Simulation summary

tetragonal BaO₆Pb₂Zr (P4mm) | PBEsol | calculated lowest direct band-gap energy E_dir: 1.302 eV
trigonal Al₂AsP (P3m1), (0001) in-plane biaxial strain of -1.2% | GFN1-xTB (tight binding) (remark: without LO-TO splitting) | highest phonon wavenumber at q = 0 (without LO–TO splitting): 400 cm⁻¹
trigonal GeLu₃S₂ (P3̄m1) | PBEsol | cell volume per atom: 20 Å³ per atom
monoclinic BiSbTe₅ (Cm), -3% uniaxial deformation along [010] | r2SCAN+D3(BJ) | min. optical phonon freq. at Γ (imag. as negative): 31.71 cm⁻¹
rhombohedral CaMgS₂ (R3̄m) | DSH | calculated band gap Eg: 4.5 eV
Ta3WCo2 (Fmm2), +0.75% biaxial strain in the (001) plane | r2SCAN+rVV10 | cell volume per atom: 15 Å³ per atom
tetragonal AgAl₂CuSe₄ (I4̄2m) | LAK (remark: doubtful: it includes the strain energy of another functional's geometry) | ΔEf: -0.7 eV per atom
CaF2 (Fm-3m), -1% uniaxial strain along [110] | r2SCAN | cell volume per atom: 13 Å³ per atom; vs experimental value: unstrained CaF2 (Fm-3m): volume = 13.59 Å³/atom (298 K, diffraction)
rhombohedral As₄HgIn₄Te (R3m) | PBEsol | min. optical phonon freq. at Γ (imag. as negative): 19.21 cm⁻¹
H3SBr (R3m) | HSE06+D3 | cell volume per atom: 16 Å³ per atom
TiTaCo2Si2 (Amm2) | PBEsol (remark: without LO-TO splitting) | highest phonon wavenumber at q = 0 (without LO–TO splitting): 431 cm⁻¹
W3Mo3Al2C4 (P-3m1) | PBEsol (remark: without LO-TO splitting) | highest phonon wavenumber at q = 0 (without LO–TO splitting): 662 cm⁻¹
AuSiAs (R3m), +3% uniaxial strain along [11-20] | PBEsol | calculated lowest direct band-gap energy E_dir: 1.064 eV
orthorhombic NbPt (Amm2), +0.5% uniaxial deformation along [001] | PBEsol | min. optical phonon freq. at Γ (imag. as negative): 72.92 cm⁻¹
trigonal Al₂Se₅Zn₂ (P3̄m1) | SevenNet-l3i5+D3(BJ) (machine-learned potential) | cell volume per atom: 22 Å³ per atom
trigonal As₂LaNi₂ (P3̄m1) | r2SCAN | ΔEf: -0.8 eV per atom
orthorhombic Hf₃InN (Pmmm) | mBEEF | calculated band gap Eg: 0.0 eV
orthorhombic Hf₂PdSi₂ (Immm) | mBEEF | cell volume per atom: 16 Å³ per atom
tetragonal Co₅FeGe₂ (I4/mmm) | MACE-MPA-0 (machine-learned potential) | bulk modulus: 195 GPa
Ba4SeTe3 (Pmmm) | LDA | harmonic average of the effective mass of holes over crystal directions: 0.359 m_0
paramontroseite O₂V, (001) in-plane biaxial strain of -1% | LDA | net magnetic moment μ: 0.3 μB/atom
rhombohedral Al₅As₂Sb₃ (R3̄m) | LAK | density of states N(E) averaged over approximately EF ± 0.2 eV: 0.396 states/eV per atom
Fe2NiSi (F-43m) | r2SCAN | cell volume per atom: 11 Å³ per atom
rhombohedral Cl₆KPb₂Tl (R3), (101̄0) in-plane biaxial strain of +3%, no out-of-plane cell relaxation | PBEsol | static dielectric constant κ: 26